DFT results

Bi1 Lu1 O2 (#166), -1.5% uniaxial strain along [0001] | r2SCAN | lattice constant a: 3.448 Å | lattice constant c: 20.41 Å | density: 9.862 g/cm³ | mean distance to the nearest neighbour: 2.275 Å | shortest distance from O to its first shell of neighbours: 2.246 Å | longest distance from O to its first shell of neighbours: 2.362 Å
Sn3Pt2Se10 (P-3m1), +2% biaxial strain in the (0001) plane | LDA | density of states within about 0.4 eV of the Fermi level: 0.172 states/eV per atom
P1 Sc2 Se1 (#59) | PET-MAD-S 1.6 (machine-learned potential) | bulk modulus: 82 GPa
Mn2 Sr1 Te3 (#164) | r²SCAN+SOC (remark: not the ground state) | largest spin moment on one atom: 4.482 μB | largest orbital moment on one atom, in size: 0.013 μB
Au1 W3 (#223) | PBEsol+SOC | density of states within about 0.2 eV of the Fermi level: 0.773 states/eV per atom
Mn4FeRu3Ni4Al4 (P-43m) | AM05 | density of states within about 0.4 eV of the Fermi level: 0.754 states/eV per atom | spin polarisation near the Fermi level: 52.26 % | largest spin moment on one atom: 2.993 μB
Sr4CuAg3Zn2 (Cm), -1% biaxial strain in the (001) plane | r2SCAN (remark: doubtful) | density of states within about 0.2 eV of the Fermi level: 0.458 states/eV per atom
Ba2 Co1 N1 Pt1 (#123), on the lattice of Ca2CoPtN | r2SCAN | bulk modulus: 200 GPa
C$_{4}$H$_{4}$O$_{2}$ (#4) | HISS | mean electron effective mass: 1.68 electron masses
Ag1 Hf1 Zn2 (#225) | WC | density of states within about 0.2 eV of the Fermi level: 0.464 states/eV per atom | mean Fermi velocity: 5.293 10⁵ m/s
Pt3 S1 Se5 (#157) | rev-vdW-DF2 | elastic constant C44: 34.79 GPa | Poisson's ratio (Hill average): 0.241
H-type La$_{2}$Si$_{2}$O$_{7}$ (#2), -1.6% uniaxial strain along [010] | r2SCAN | volume: 13.1 Å³ per atom [lab value: unstrained La2Si2O7 (P-1): volume 13.17 Å³/atom (diffraction)]